[HSE12s] SnZn4La2Ge3 [No. 115], neutral interstitial boron (B(i)), 30-atom simulation cell: density of states within about 0.4 eV of the Fermi level = 0.240 states/eV per atom
[r²SCAN] Ga2In3Sb5 [No. 8], neutral interstitial oxygen (O(i)), 30-atom supercell, elemental reference states: formation energy = -1.52 eV
[r²SCAN] alpha-CuAlBr4 [P-42c], (101) surface, 15.0 Å film: calculated smallest direct gap = 2.916 eV [expt.: bulk CuAlBr4 (P-42c): optical gap 4.39 eV (powder, diffuse reflectance onset)]
[HSE06] AlCuAg2 [No. 99], substitutional gallium impurity at the aluminum site (Ga(Al)), sublattice concentration 1/8: density of states within about 0.4 eV of the Fermi level = 0.218 states/eV per atom
[PBEsol+D3(BJ)] zinc selenide [No. 136], substitutional antimony impurity at the selenium site (Sb(Se)), sublattice concentration 1/16 (remark: doubtful: it includes the strain energy of another functional's geometry): substitution energy = 2.60 eV
[GGA-PBEsol] bismuth platinate pyrochlore: calculated widest gap near the Fermi level = 0.672 eV, calculated gap between filled and empty levels = 0.672 eV
[HISS] Al4GaCu7 [No. 2]: density of states within about 0.4 eV of the Fermi level = 0.170 states/eV per atom
[LDA] BaSrPtZn [R3m], (11-20) surface, 4.4 Å film: work function = 2.76 eV
[HSE06] GaRhRuTa [No. 119]: density of states within about 0.4 eV of the Fermi level = 0.221 states/eV per atom
[r²SCAN] wurtz-stannite HgCu2SiSe4, substitutional arsenic impurity at the silicon site (As(Si)), sublattice concentration 1/4: lattice constant a = 8.064 Å, lattice constant b = 6.867 Å, lattice constant c = 6.616 Å, mean distance from the doped site to its 4 nearest neighbours = 2.517 Å, change in volume per atom = 1.645 %
[r²SCAN] CaIrNi [C2/m], neutral Ir vacancy, 36-atom cell: mean outward shift of the defect site's first shell of neighbours = 0.053 Å, largest shift of a host atom = 0.118 Å
[M06] Zn2GaNO2 [Cmc21]: calculated band gap = 3.21 eV
[r2SCAN+SOC] MoNbHf4C6 [No. 38]: density of states within about 0.4 eV of the Fermi level = 0.412 states/eV per atom
[v2-sregTM] (1 1 0)-oriented Sn5Te6 surface [No. 12], 12.4 Å thick film: work function = 4.69 eV
[HSE06] Sc6TeO12 [No. 148], substitutional lead impurity at the scandium site (Pb(Sc)), sublattice concentration 1/12: calculated widest gap near the Fermi level = 2.140 eV, calculated gap between filled and empty levels = 0.959 eV, net spin moment of the cell = 1 μB, largest spin moment on one atom = 0.218 μB
[PBEsol+DMFT] Ca2FeSbO6 [P21/c], neutral He interstitial, 40-atom cell (remark: not the ground state): largest lasting moment of a d shell in the paramagnet = 4.703 μB, largest instantaneous moment of a d shell = 4.731 μB
[r²SCAN] α-tellurium dioxide [No. 92], substitutional silver impurity at the tellurium site (Ag(Te)), sublattice concentration 1/16: substitution energy = 4.45 eV
[rev-vdW-DF2] HfSeTe [No. 156], substitutional bromine impurity at the selenium site (Br(Se)) (site 1 of 4), sublattice concentration 1/16 (remark: doubtful: it includes the strain energy of another functional's geometry): substitution energy = 0.01 eV
[LDA] (1 0 0)-oriented Zn2Ni5As surface [No. 139], 5.4 Å thick film: density of states within about 0.2 eV of the Fermi level = 0.957 states/eV per atom
[HSE06+D3(BJ)] Pt2Hf2Se5Te3 [No. 6], substitutional arsenic impurity at the selenium site (As(Se)) (site 3 of 5), sublattice concentration 1/10 (remark: doubtful: it includes the strain energy of another functional's geometry): substitution energy = 1.53 eV
[r²SCAN] AlIn3P2As2 [No. 38], substitutional nitrogen impurity at the arsenic site (N(As)), sublattice concentration 1/8: substitution energy = 0.98 eV
[BEEF-vdW] MgZnVO4 [Imma]: magnetic moment = 0.14 μB/atom
[GGA-PBEsol] Fe11Si5 [No. 221], substitutional iridium impurity at the silicon site (Ir(Si)) (site 3 of 3), sublattice concentration 1/10: density of states within about 0.4 eV of the Fermi level = 0.900 states/eV per atom, spin polarisation near the Fermi level = 29.96 %, net spin moment of the cell = 25.37 μB, largest spin moment on one atom = 2.521 μB
[HISS] (0 1 0)-oriented Nb3HfC2N2 surface [No. 8], 4.6 Å thick film (remark: doubtful: it includes the strain energy of another functional's geometry): surface energy = 3.19 J/m2